Calculated properties

According to DFT-PBEsol, Ni7Sn (P-6m2) ((0001)-plane biaxial strain: -3.6%) has a magnetization M of 0.2 μ_B/atom.
According to DFT-PBEsol, Cs2InCl5 (P4/mmm) has an elastic stiffness coefficient c33 of 48.28 GPa, an elastic stiffness coefficient c44 of 4.82 GPa, a ν (Hill average) of 0.274, an aggregate compressional wave velocity VP of 2.470 km s⁻¹, a speed of sound (shear waves, polycrystal) of 1.377 km s⁻¹ and a θD from elastic constants of 139.9 K.
According to N12, ordered Zr0.5Ti0.5Co (Fm-3m) ((111)-plane biaxial strain: -0.8%) has an average volume per atom of 14 Å³/atom.
According to EAM (force field), WMoCo (P3m1) (remark: without LO-TO splitting) has a maximum zone-center phonon frequency (no LO-TO splitting) of 225 1/cm.
At the PBEsol+DMFT level, Sr2FeTaO6 (P4/mmm) shows a largest long-lived d-shell local moment in the paramagnetic state of 4.596 μ_B and a highest instantaneous on-site magnetic moment of the d electrons of 4.637 μ_B.
According to WC, Pt5Cu (Cmmm) has a DOS near EF (about ±0.2 eV) of 1.021 states/eV per atom.
According to rVV10, ordered Hf0.5Zr0.5Se5 (Amm2) ((001)-plane biaxial strain: -2.4%) has an energy difference ΔE with respect to the unstrained lattice of 11.68 meV/atom and a mean in-plane normal stress in the tension-positive convention of -3.013 GPa.
In experiments on La3Tl (Pm-3m), the volume is 33.75 Å³/atom (diffraction). At the PET-OMat-S (machine-learned potential) level, La3Tl (Pm-3m) shows an average volume per atom of 33 Å³/atom.
According to PET-OMat-S (machine-learned potential), La5As4Sb (Immm) has a frequency of the lowest Γ-point optical mode (negative values denote imaginary frequencies) of 55.28 1/cm.
At the EAM (force field) level, MoNi5 (P-62m) (pressure: 5 GPa) shows an average volume per atom of 11 Å³/atom.
According to PET-OMat-S (machine-learned potential), Cd2HgBeTe4 (Cm) has a GH of 15.95 GPa, a polycrystalline Young's modulus (Hill) of 41.99 GPa, a ν (Hill average) of 0.316, an aggregate compressional wave velocity VP of 3.141 km s⁻¹, a speed of sound (shear waves, polycrystal) of 1.628 km s⁻¹ and a θD from elastic constants of 169.9 K.
At the DFT (r2SCAN) level, Zn2Zr3O8 (C2/m) shows a ρ of 5.306 g/cm3, an average nearest-neighbor distance of 2.043 Å, a cell parameter a of 9.751 Å, a lattice parameter b of 6.281 Å, a cell length c of 5.513 Å and an interaxial angle β in the conventional cell of 99.28 deg.
According to r2SCAN-L, Pd4Ag2Hg (Immm) has a formation energy of -0.1 eV per atom.
At the r2SCAN+rVV10 level, Pb2Sb2S3Po2 (P-3m1) shows a formation energy of -0.4 eV per atom.
Experiment gives unstrained YN (Fm-3m) a smallest direct gap of 1.45 eV (powder, optical absorption edge). At the GW (G0W0@r2SCAN) level, rock-salt YN (Fm-3m) (+1.6% biaxial strain in the (110) plane, other dimensions held) shows a calculated Eg^dir of 1.306 eV.
According to DFT (r2SCAN), Ti2Pd2GeSi (Pmc21) has a formation energy of -0.8 eV per atom.
At the B3PW91 level, GdKSe2 (R-3m) shows a highest spin magnetic moment among all atomic sites of 6.859 μ_B.
According to GLLB-SC, Sc2Ga4AlInO12 (C2) (under uniaxial strain of -2% in the [100] direction) (remark: doubtful: the differences between the cells may be largely numerical noise or rounding) has a hole eff. mass (directional harmonic avg.) of 2.829 m0.
According to rSCAN, TiMn4Al (F-43m) has a calculated E_gap of 0.0 eV.
At the DFT-PBEsol level, Ta3Nb2Ru3 (Cmmm) shows an average volume per atom of 16 Å³/atom.
According to r2SCAN+D3(BJ), GeH2ClI (Pna21) (pressure: 2 GPa) has an average volume per atom of 20 Å³/atom.
According to DFT (r2SCAN), VAg5Zn4 (P4/mmm) has a magnetization M of 0.2 μ_B/atom.
According to DFT-PBEsol, Ti3Nb3Pb2 (R32) (on the lattice of Ti3Nb3Pt2) has a 589 nm reflectivity of 58.74 %, a refractive index n (λ = 589 nm) of 3.296, a k (589 nm) of 3.674, a refractive index n (λ = 193 nm) of 1.804 and a k (193 nm) of 2.367.
At the DFT (r2SCAN) level, Ga7As3Bi4 (R3m) shows an average volume per atom of 28 Å³/atom.